| crystal | symmetry | case | lab value | method | remark | result |
|---|---|---|---|---|---|---|
| polar orthorhombic ZrO2 | - | - | a = 5.26, b = 5.068, c = 5.077 Å (diffraction, on the paper's own axes); ZrO2 (phase not stated): density 5850 kg/m³ | PBEsol | - | cell length a 5.257 angstrom; unit-cell parameter b 5.051 angstrom; c lattice constant 5.071 angstrom; mass per unit volume 6.078 g/cc; mean distance to the closest neighbouring atom 2.066 angstrom |
| Ge4Se3Te | Pm | -1.2% biaxial strain in the (001) plane | - | LDA | doubtful: it relaxed to a cell whose proportions differ from the given one's by over 8% | strain-induced change in total energy 2.420 meV per atom; mean in-plane stress (negative in compression) -1.273 GPa |
| LiNbO3-type MnTiO3 | - | pressure: 4 GPa | MnTiO3 (R3c) at ambient pressure: ordered moment 3.9 μB (for Mn, at 2 K, by neutron diffraction) | PBEsol | - | largest atomic spin magnetic moment 4.099 μB |
| cubic SrSnO3 | Pm-3m | - | SrSnO3 (perovskite, Pnma): optical gap 4.06 eV | PBE | - | calculated band-gap energy 1.0 eV |
| Cs3MgCl5 | I4/mcm | - | - | SevenNet-l3i5+D3(BJ) (machine-learned potential) | - | bulk modulus 13 GPa |
| Sr2ZnOsO6 | Fm-3m | - | - | PBEsol | - | heat of formation -2.0 eV per atom |
| ordered Hf0.25Zr0.5Ti0.25O2 | Pm | ε_biax = +2.4% in the (001) plane, all other strains zero | - | PBEsol | - | strain-induced change in total energy 11.50 meV per atom; mean in-plane stress (negative in compression) 6.842 GPa |
| Si2GeO6 | C222 | -2% (010) biaxial strain | - | r2SCAN | - | conduction-band effective mass 0.54 m_0 |
| Bi3SbTe6 | R3m | -0.5% (001) biaxial strain | - | GFN1-xTB (tight binding) | - | mean atomic volume 30 Å^3/atom |
| Sc6YN7 | R-3m | - | - | r2SCAN | - | calculated band-gap energy 0.3 eV |
| MgZn6O7 | Imm2 | +1% (001) biaxial strain | - | PBE | - | maximum distance from Mg to its first-shell neighbors 1.992 angstrom; strain perpendicular to the (001) plane -1.515 % |
| ordered Hg0.5Zn0.5S0.875Se0.125 | P3m1 | under uniaxial strain of -3% in the [0001] direction | - | PBE | - | strain-induced change in total energy 5.764 meV per atom; uniaxial stress (tension positive) -2.523 GPa |